tetragonal CsBr2F (space group P4/mmm, #123) | revTPSS (remark: without LO-TO splitting) | top zone-centre optical mode: 268 cm⁻¹
monoclinic HfPt2NiSi4 (space group Pm, #6) | PET-OMat-S (machine-learned potential) (remark: without LO-TO splitting) | top zone-centre optical mode: 361 cm⁻¹
monoclinic Cu2InAlO4 (space group C2/m, #12), (001)-plane biaxial strain: +0.5% | PBEsol (remark: without LO-TO splitting) | top zone-centre optical mode: 697 cm⁻¹
epsilon-FeSi (space group P213), +1.6% uniaxial strain along [111] | PBE (remark: without LO-TO splitting) | top zone-centre optical mode: 464 cm⁻¹; vs lab value: unstrained FeSi (cubic, P213): highest zone-centre phonon 466 cm⁻¹ (single crystal, 20 K, infrared reflectivity with Kramers-Kronig analysis)
tetragonal AgAl3 (space group P4/mmm, #123) | r2SCAN (remark: without LO-TO splitting) | top zone-centre optical mode: 303 cm⁻¹
cubic Al3GaN4 (space group Pm-3m, #221) | PET-OMat-S (machine-learned potential) (remark: without LO-TO splitting) | top zone-centre optical mode: 658 cm⁻¹
CaF2 (space group Fm-3m) | PBE (remark: without LO-TO splitting) | top zone-centre optical mode: 309 cm⁻¹; vs lab value: highest zone-centre phonon 320 cm⁻¹ (fluorite, Raman spectroscopy)
cubic WO3, (110)-plane biaxial strain: +0.75% | SevenNet-0 (machine-learned potential) (remark: without LO-TO splitting) | top zone-centre optical mode: 593 cm⁻¹